First-principles data

TiN, sheared by +4.5% between the [001] and [110] axes
functional: GFN1-xTB (tight binding)
lowest zone-centre optic mode frequency (negative when imaginary): 283.8 1/cm

GaN, under uniaxial strain of -1.5% in the [0001] direction
functional: r2SCAN meta-GGA
energy difference ΔE with respect to the unstrained lattice: 2.811 meV atom⁻¹
uniaxial stress (+ tensile, − compressive): -5.066 GPa

GeSe (space group P63mc), at 2 GPa
functional: r2SCAN meta-GGA
average volume per atom: 27 Å³/atom
experiment: GeSe (Pnma) at ambient pressure: volume 22.91 Å³/atom (diffraction)

orthorhombic KBiTi2O6 (space group No. 38)
functional: DFT (PBEsol)
remark: doubtful: it includes the strain energy of another functional's geometry
formation energy from the elements: -2.5 eV/atom

hexagonal YSc (space group No. 187), biaxial ε∥ = +1.2%, (0001) plane
functional: DFT (PBEsol)
remark: without LO-TO splitting
top zone-centre optical mode: 198 1/cm

hcp Ni (space group P63/mmc), started as hcp
functional: PET-OMat-S (machine-learned potential)
average volume per atom: 11 Å³/atom
experiment: Ni (Fm-3m): volume 10.94 Å³/atom (diffraction)

monoclinic Zr5C2N3 (space group No. 12)
functional: SevenNet-0 (machine-learned potential)
average volume per atom: 13 Å³/atom

ScTaN2F2 (space group P-4m2), on the lattice of YTaN2F2
functional: GW (G0W0 from PBE)
calculated band-gap energy: 3.6 eV

GaAl5Sb3As3 (space group Pm), +1.5% uniaxial strain along [001]
functional: r2SCAN+D3(BJ)
calculated band-gap energy: 0.9 eV

NaNO2 (space group Imm2), -3.6% biaxial strain in the (100) plane, other dimensions held
functional: PBE0@PBE
calculated band-gap energy: 5.2 eV
experiment: unstrained NaNO2 (Imm2): optical gap 3.14 eV (293 K)

tetragonal KLaTi2O6 (space group No. 123)
functional: DFT (PBEsol)
average volume per atom: 12 Å³/atom

IrRuCl6, sheet, -1% uniaxial strain along a shortest lattice vector
functional: DFT (PBEsol)
average nearest-neighbour interatomic distance: 2.333 Å
geometric thickness (center to center of the outermost atoms): 2.617 Å
shortest bond length from Ir to its first coordination sphere: 2.331 Å
maximum distance from Ir to its first-shell neighbors: 2.333 Å
in-plane lateral strain: 0.424 %